Computed values

titanium boride TiB2 (No. 191), with the lattice vectors of ZrB2 by DFT-r2SCAN -> ρ_ab (phonon-limited, 300 K) 13.04 μΩ cm, ρ_ph(300 K) along c 15.34 μΩ cm, electron-phonon coupling strength λ 0.153, electron mean free path at 300 K 19.66 nm [experiment: unstrained TiB2 (P6/mmm): resistivity = 6.6 μΩ cm (single crystal, 298 K, four-point ac impedance), resistivity = 6.5 μΩ cm (single crystal, along c, 293 K)]
tantalum molybdenum nitride TaMoN2 (No. 187) by DFT-PBEsol (remark: doubtful) -> ρ_ab (phonon-limited, 300 K) 38.94 μΩ cm, ρ_ph(300 K) along c 26.75 μΩ cm, electron-phonon coupling strength λ 1.071
NbGeSb (No. 129) by DFT-PBEsol -> ρ_ab (phonon-limited, 300 K) 32.47 μΩ cm, ρ_ph(300 K) along c 48.53 μΩ cm, electron-phonon coupling strength λ 0.145, electron mean free path at 300 K 12.71 nm
B2 RhAl (No. 221), under uniaxial strain of -0.5% in the [111] direction by DFT-PBEsol -> ρ_ab (phonon-limited, 300 K) 4.331 μΩ cm, ρ_ph(300 K) along c 4.294 μΩ cm, electron-phonon coupling strength λ 0.116, electron mean free path at 300 K 56.34 nm
VNbCN (No. 156) by DFT-r2SCAN -> ρ_ab (phonon-limited, 300 K) 27.89 μΩ cm, ρ_ph(300 K) along c 31.93 μΩ cm, electron-phonon coupling strength λ 0.598, electron mean free path at 300 K 3.938 nm
hexagonal MgB2, uniaxial ε_[0001] = +1.6%, ε_⊥ = 0 by DFT-r2SCAN -> ρ_ab (phonon-limited, 300 K) 7.104 μΩ cm, ρ_ph(300 K) along c 7.185 μΩ cm, electron-phonon coupling strength λ 0.706, electron mean free path at 300 K 17.29 nm [experiment: unstrained MgB2 (AlB2 type, P6/mmm): resistivity = 10 μΩ cm (300 K, clean sample); unstrained MgB2 (P6/mmm): resistivity = 9.6 μΩ cm (polycrystal, 300 K), electron–phonon coupling constant = 0.9 (by McMillan's formula, from measured Tc and average phonon energy, mu* = 0.1 assumed)]
Ti2CS MAX phase, -2% isotropic strain within the (0001) plane by DFT-PBEsol -> ρ_ab (phonon-limited, 300 K) 12.30 μΩ cm, ρ_ph(300 K) along c 13.11 μΩ cm, electron-phonon coupling strength λ 0.109, electron mean free path at 300 K 23.41 nm [experiment: unstrained Ti2CS (211 MAX phase, P63/mmc): resistivity = 52 μΩ cm (300 K); unstrained Ti2CS (MAX phase, P63/mmc): resistivity = 52 μΩ cm (300 K, residual resistivity ratio 2.3)]
TaNbMo intermetallic (No. 107) by DFT-r2SCAN -> ρ_ab (phonon-limited, 300 K) 9.748 μΩ cm, ρ_ph(300 K) along c 16.69 μΩ cm, electron-phonon coupling strength λ 0.528, electron mean free path at 300 K 7.046 nm
Pd2CuAu intermetallic (No. 156), with the lattice vectors of Pd2CuIn by DFT-PBEsol -> ρ_ab (phonon-limited, 300 K) 11.34 μΩ cm, ρ_ph(300 K) along c 14.73 μΩ cm, electron-phonon coupling strength λ 0.219, electron mean free path at 300 K 11.28 nm
rock-salt TiC (Fm-3m), +1.6% biaxial strain in the (001) plane by DFT-PBEsol -> ρ_ab (phonon-limited, 300 K) 14.28 μΩ cm, ρ_ph(300 K) along c 13.34 μΩ cm, electron-phonon coupling strength λ 0.209, electron mean free path at 300 K 19.75 nm [experiment: unstrained TiC (NaCl type, Fm-3m): resistivity = 50 μΩ cm, resistivity = 59.5 μΩ cm]
Al, under uniaxial strain of -2% in the [001] direction by DFT-PBEsol -> ρ_ab (phonon-limited, 300 K) 2.271 μΩ cm, ρ_ph(300 K) along c 2.305 μΩ cm, electron-phonon coupling strength λ 0.399, electron mean free path at 300 K 23.66 nm [experiment: unstrained Al (Fm-3m): resistivity = 2.8 μΩ cm (293 K), electron–phonon coupling constant = 0.38 (by McMillan's formula, inverted McMillan formula from Tc and the Debye temperature); unstrained Al (fcc, Fm-3m): resistivity = 2.6 μΩ cm (273 K)]
Cu, +1.6% isotropic strain within the (001) plane by DFT-PBEsol -> ρ_ab (phonon-limited, 300 K) 1.706 μΩ cm, ρ_ph(300 K) along c 1.726 μΩ cm, electron-phonon coupling strength λ 0.121, electron mean free path at 300 K 39.51 nm [experiment: unstrained Cu (Fm-3m): resistivity = 1.673 μΩ cm (293 K), resistivity = 1.678 μΩ cm (polycrystal, 293 K, handbook value), electron–phonon coupling constant = 0.13 (tunnelling)]